| compound | space group | system | experiment | functional | remark | result |
|---|---|---|---|---|---|---|
| elpasolite Rb2NaYF6 | Fm-3m | - | - | vdW-DF-cx | - | shear modulus (Hill average) 22.27 GPa; Young's modulus (Hill average) 55.47 GPa; elastic constant C11 77.22 GPa; elastic constant C12 15.86 GPa; elastic constant C44 17.93 GPa |
| monoclinic Y$_2$Sc$_3$N$_5$ | C2/m | +3% uniaxial strain along [100] | - | PET-OMAD-S (machine-learned potential) | - | volume 12.7 Å³ per atom |
| WMoO6 | P4mm | - | - | DFT (PBEsol) | without LO-TO splitting | highest zone-center phonon frequency 1009 cm⁻¹ |
| hexagonal close-packed Ru | - | - | - | r2SCAN+D3(BJ) | - | lowest optical phonon at the zone centre (negative if imaginary) 201.8 cm⁻¹ |
| VWTe$_4$ | - | free-standing 2D crystal, on the lattice of TaWTe4 | - | DFT (LDA) | - | calculated band gap 0.00 eV |
| tetragonal NbAs | I4$_1$md | +2.4% uniaxial strain along [001] | - | DFT (PBEsol) | - | energy relative to the unstrained cell 4.732 meV/atom; uniaxial stress, positive in tension 3.707 GPa |
| cinnabar-type HgTe | - | at 2 GPa | - | DFT (r2SCAN) | - | change in volume -8.145 % |
| rhombohedral AuAl | R-3m | - | - | SCAN | - | density of states within about 0.2 eV of the Fermi level 0.325 states/eV per atom; mean Fermi velocity 11.20 10⁵ m/s |
| cubic HfZrC$_2$ | Fd-3m | - | - | PET-OMat-S (machine-learned potential) | - | volume 12.8 Å³ per atom |
| Rb2SeCl3I3 | R3m | - | - | SevenNet-0 (machine-learned potential) | doubtful: it relaxed to a cell whose proportions differ from the given one's by over 8%; without LO-TO splitting | highest zone-center phonon frequency 234 cm⁻¹ |
| trigonal MgZnAsCl | P3m1 | - | - | PET-MAD-S 1.6 (machine-learned potential) | - | lowest optical phonon at the zone centre (negative if imaginary) -69.54 cm⁻¹ |
| trigonal InAlN$_2$ | P3m1 | on the lattice of GaAlN2 | - | DFT (PBEsol) | - | mean electron effective mass 0.21 electron masses |
| WTeO$_6$ | - | free-standing 2D crystal | - | DFT (PBE) | doubtful | work function 8.88 eV |
| MgSnN2 | P3m1 | - | - | PET-OMAD-S (machine-learned potential) | - | volume 14.0 Å³ per atom |
| SnO | Pmn21 | +1% uniaxial strain along [001], other dimensions held | - | PET-OMat-S+D3(BJ) (machine-learned potential) | without LO-TO splitting | highest zone-center phonon frequency 467 cm⁻¹ |
| tetragonal YAlN$_2$ | I4$_1$/amd | - | - | PET-OMat-S+D3(BJ) (machine-learned potential) | - | lowest optical phonon at the zone centre (negative if imaginary) -282.9 cm⁻¹ |
| trigonal Al$_2$AsSb | P3m1 | - | - | DFT (PBEsol) | - | shear modulus (Hill average) 31.91 GPa; Young's modulus (Hill average) 81.45 GPa; elastic constant C11 107.0 GPa; elastic constant C12 41.24 GPa; elastic constant C13 30.99 GPa |
| tetragonal AuCl | P4$_2$/ncm | - | - | r2SCAN+rVV10 | - | calculated smallest direct gap 2.129 eV |
| Cr2O3 | R-3c | - | volume 9.64 Å³/atom (diffraction) | rigid-ion Morse (force field) | - | volume 9.8 Å³ per atom |
| tetragonal LaCo$_2$As$_2$ | I4/mmm | +3% biaxial strain in the (001) plane | - | MS2 | - | density of states at the Fermi level 0.392 states/eV per atom; spin polarisation near the Fermi level -2.18 %; largest spin moment on one atom 0.989 μB |
| 24R-SiC | - | - | SiC (phase not stated): formation enthalpy -65.3 kJ/mol, or -0.338 eV/atom (298 K, marked uncertain) | DFT (LDA) | - | formation energy -0.28 eV per atom |
| tetragonal Sr$_2$TiNbO$_6$ | P4/mmm | - | - | SevenNet-0 (machine-learned potential) | without LO-TO splitting | highest zone-center phonon frequency 582 cm⁻¹ |
| schuetteite (Hg$_3$SO$_6$) | P3$_1$21 | -1.2% biaxial strain in the (0001) plane | - | r2SCAN+D3(BJ) | - | mean electron effective mass 0.37 electron masses |
| orthorhombic Ba$_2$BiTaO$_6$ | Pmm2 | +3% biaxial strain in the (100) plane | Ba2BiTaO6 (R-3): band gap 3.2 eV (film, 40 nm, optical absorption) | TPSS | - | calculated smallest direct gap 2.258 eV |